Computed values

compound & space group & system & observed & functional & volume per atom [A^3/atom] \\
\hline
Sr$_2$ZnS$_3$ & #62 & - & - & r2SCAN & 23.6 \\
La$_3$AlO$_6$ & #148 & - & - & HSE06 & 15.2 \\
SrPdIn & #62 & - & - & r2SCAN & 24.9 \\
Hf$_3$C$_2$O & #12 & - & - & r2SCAN & 12.3 \\
γ-GeTe & Pnma & - & GeTe (Fm-3m): volume = 27.16 Å³/atom (diffraction) & HSE06+D3 & 27.1 \\
HfNi$_2$ZnAl$_4$ & #139 & - & - & r2SCAN & 14.2 \\
RaSi$_2$O$_5$ & #15 & - & - & r2SCAN & 16.0 \\
V$_3$B$_4$ & #71 & - & volume = 8.62 Å³/atom (295 K, diffraction) & r2SCAN & 8.5 \\
CdZn$_2$O$_3$ & #9 & - & - & r2SCAN+rVV10 & 13.0 \\
copper monosulfide & #166 & non-spin-polarized & CuS (P63/mmc): volume = 17.01 Å³/atom (diffraction) & r2SCAN & 17.2 \\
Li$_9$SrAl$_3$ & #12 & - & - & r2SCAN & 20.4 \\
HoNiO3 & Pnma & - & volume = 10.60 Å³/atom (diffraction) & r2SCAN & 10.4 \\
Sc$_3$TiN$_4$ & #166 & - & - & r2SCAN & 10.8 \\
Bi$_2$SeS$_2$ & #166 & - & - & r2SCAN+rVV10 & 27.1 \\
ordered CdTe$_{0.8}$S$_{0.2}$ & #82 & - & - & r2SCAN+rVV10 & 32.5 \\
Zr$_2$RhCu & #11 & - & - & r2SCAN+rVV10 & 17.7 \\
Bi$_2$Sn$_3$Te$_6$ & #166 & - & - & r2SCAN+U & 34.2 \\
La$_2$ZnNiO$_6$ & #14 & non-spin-polarized & - & r2SCAN+U & 11.5 \\
nickel(II) phosphate & #64 & - & Ni3(PO4)2 (P21/c): volume = 10.65 Å³/atom (diffraction) & r2SCAN+U & 9.7 \\
spinel Co3Se4 & Fd-3m & - & Co3Se4 (C2/m): volume = 16.29 Å³/atom (diffraction) & r2SCAN+rVV10 & 17.5 \\
Pd$_4$Ge & #2 & - & - & r2SCAN & 14.9 \\
copper(I) azide & #141 & - & - & r2SCAN+rVV10 & 11.4 \\
MgRh$_2$ & #62 & - & - & r2SCAN+rVV10 & 14.4 \\
Zn$_4$Sn$_2$O$_7$(O$_3$) & #44 & - & - & r2SCAN & 15.8 \\